Simulation summary

revPBE predicts that Bi2NbO8Ta (Pm) has a calculated minimum vertical band gap of 2.556 eV. vdW-DF-cx predicts that SnSiO4 (C2) has a calculated minimum vertical band gap of 2.448 eV. r²SCAN+D3(BJ) predicts that GeSi3O8 (P3) (-1% biaxial strain in the (0001) plane) has a calculated minimum vertical band gap of 5.608 eV. DFT (r2SCAN) gives AgO4I (I-42m) (+0.8% biaxial strain in the (001) plane) a calculated minimum vertical band gap of 0.892 eV. DFT (LDA) gives BiCl6K2Rb (Fm-3m) (at 4.5 GPa) a calculated minimum vertical band gap of 3.671 eV. HSE06@PBE gives O4TaY (P2_1) (+2% biaxial strain in the (001) plane) a calculated minimum vertical band gap of 5.075 eV. In the lab, unstrained O4TaY (C2/c) shows an optical gap of 5.0 eV (single crystal, absorption edge from Tauc plots of polarized transmittance). SCAN predicts that Mg2STe (P3m1) (+1.2% biaxial strain in the (11-20) plane) has a calculated minimum vertical band gap of 1.889 eV. DFT (LDA) gives MgZnSi2O6 (Cm) a calculated minimum vertical band gap of 3.794 eV. GW (G0W0 from LDA) gives wurtzite MgO (P6_3mc) a calculated minimum vertical band gap of 5.997 eV. Measurements on MgO (Fm-3m) find a band gap of 7.77 eV. GW (G0W0 from PBEsol) gives GaInP2 (P3m1) a calculated minimum vertical band gap of 1.352 eV. Experiment gives Ga0.5In0.5P (alloy, F-43m) a band gap of 1.98 eV. PBE0 gives Ga6P5As (P3m1) a calculated minimum vertical band gap of 2.839 eV. hybrid DFT (HSE06) predicts that HfO2PbS (P4/mmm) (at 12 GPa) has a calculated minimum vertical band gap of 1.712 eV. GW (G0W0 from PBE) gives BiGe2S5Sc (P3m1) a calculated minimum vertical band gap of 1.186 eV. DFT (r2SCAN) gives Na2PtC2 (P-3m1) a calculated minimum vertical band gap of 0.534 eV. PBE+D3(BJ) predicts that Cd3Zn3S5Se (Cm) has a calculated minimum vertical band gap of 1.337 eV. rSCAN gives MoO9W2 (P4/mmm) (at 7.5 GPa) a calculated minimum vertical band gap of 0.848 eV. DFT (PBE) gives Nb2O5 (Pbam) a calculated minimum vertical band gap of 2.653 eV. In the lab, Nb2O5 (orthorhombic, Pbam) shows a band gap of 3.5 eV. r²SCAN+D4 gives CdHgS2 (P-4m2) a calculated minimum vertical band gap of 0.629 eV. PBEsol0 gives Ba2SnTiO6 (P4/mmm) (on the lattice of Pb2SnTiO6) a calculated minimum vertical band gap of 4.242 eV. mBJ predicts that rhombohedral AsF6K (R-3) (+3% uniaxial strain along [11-20]) has a calculated minimum vertical band gap of 7.956 eV. PBE0 predicts that GeMg2O4 (P-3m1) has a calculated minimum vertical band gap of 6.064 eV. Experimentally, GeMg2O4 (spinel, Fd-3m) has an optical gap of 5.1 eV (film, spectroscopic ellipsometry). PBE0 predicts that AlAsInP (Pmm2) (on the lattice of InAlPSb) has a calculated minimum vertical band gap of 1.450 eV. HSE06@PBE predicts that Ag2O6SbTa (R-3) (+5.4% shear strain between [1-100] and [0001]) has a calculated minimum vertical band gap of 3.383 eV. HSEsol gives Ga2InN4Sc (P3m1) a calculated minimum vertical band gap of 2.199 eV. LAK gives Al2Ga3InN6 (Pm) (+2% uniaxial strain along [010], other dimensions held) a calculated minimum vertical band gap of 2.241 eV. DFT (LDA) gives InLi4O6V (Cm) (+1% biaxial strain in the (001) plane, other dimensions held) a calculated minimum vertical band gap of 2.611 eV. HSE06+D3(BJ) predicts that RbAgI2 (P-3m1) (on the lattice of RbAgBr2) has a calculated minimum vertical band gap of 3.829 eV. HSE06@PBE predicts that HfO8Zr3 (Pmm2) has a calculated minimum vertical band gap of 6.311 eV. PBE0@PBE predicts that SSb2SeTe (R3m) (-0.75% biaxial strain in the (0001) plane) has a calculated minimum vertical band gap of 1.155 eV. PW91 predicts that Y3CdAlS7 (P63) has a calculated minimum vertical band gap of 2.247 eV. DFT (PBEsol) predicts that Sc2InAl3N6 (Amm2) (+2% biaxial strain in the (001) plane, other dimensions held) has a calculated minimum vertical band gap of 0.850 eV. HSE06@PBE predicts that β-O7Si2Y2 (+1.5% biaxial strain in the (100) plane, other dimensions held) has a calculated minimum vertical band gap of 6.595 eV.